CsBaSbSe4 in P2_1/m, No. 11
functional: r2SCAN+rVV10
volume per atom: 36.1 Å³/atom

Yb2Cu(SO4)2(TeO3)2 in P-1, No. 2
functional: r²SCAN
volume per atom: 14.1 Å³/atom
lab value: volume = 13.93 Å³/atom (100 K, diffraction)

La3Mg7Pt4 in C2/m
functional: r²SCAN
volume per atom: 22.3 Å³/atom

Li2AgBi in F-43m, No. 216
functional: r²SCAN
volume per atom: 19.6 Å³/atom
lab value: volume = 19.10 Å³/atom (diffraction)

Cs3K2CuP2 in R-3m, No. 166
functional: r2SCAN+rVV10
volume per atom: 32.4 Å³/atom

Cr2Co3Ir3 in Amm2, No. 38
functional: r²SCAN
volume per atom: 12.8 Å³/atom

V6Mn2Al in C2/m, No. 12
functional: r²SCAN
volume per atom: 13.3 Å³/atom

TiFeRh2 in P4/mmm
functional: r²SCAN
volume per atom: 13.8 Å³/atom